First-principles data

Within GAM, Pb3SnSeTe3 in P4/mmm (+3% biaxial strain in the (001) plane, other dimensions held) is found to have a lowest ω_opt(Γ) (< 0 if imaginary) of -82.14 cm^-1.

Within PBEsol, TiGaSi in Cmcm (at 6 GPa) is found to have a calculated electronic band gap of 0.00 eV.

Within HSE06, Al2LaBaO6 in Fm-3m, no. 225 is found to have an enthalpy of formation of -2.89 eV per atom.

Within r2SCAN, AlHgSI in P3m1, no. 156 is found to have an enthalpy of formation of -0.72 eV per atom.

ZrTl2Cl4IBr in Cm, no. 8 was studied in SOGGA, where its conduction-band effective mass equals 1.75 m_0.

Ni2ScSi2 in Fmmm, no. 69 was studied in PET-OMAD-S (machine-learned potential), where its cell volume per atom equals 13.6 Å^3/atom.

VTa5N6 in P-6, no. 174 was studied in PET-OMAD-S (machine-learned potential), where its cell volume per atom equals 10.9 Å^3/atom.

Within r2SCAN, tetragonal Heusler CoRh2Sb is found to have a lowest ω_opt(Γ) (< 0 if imaginary) of 98.82 cm^-1.

Ga2Co3MnW2 in I4mm, no. 107 was studied in PBEsol (remark: doubtful: the cell and its end members may not have kept one structure), where its ΔE_mix vs. P4/mmm WCo2Ga and P4/mmm WMn2Ga equals 37.22 meV per atom.

Within PET-OMAD-S (machine-learned potential), In2AgCuS4 in I-4, no. 82 is found to have a transverse wave speed cT in a polycrystalline solid of 1.844 km/s and a θD from elastic constants of 220.4 K.

Within PBEsol+DMFT, MoLu3O6 in R-3, no. 148 is found to have a largest persistent d-electron local moment in the paramagnet of 2.763 μ_B and an instantaneous d-shell moment (maximum over sites) of 2.931 μ_B.

scheelite-type VScO4 in I4_1/a, no. 88 (+0.75% biaxial strain in the (001) plane) was studied in PET-OMat-S (machine-learned potential), where its cell volume per atom equals 10.9 Å^3/atom. When unstrained VScO4 (I41/amd) is measured, the volume is 11.72 Å³/atom (diffraction).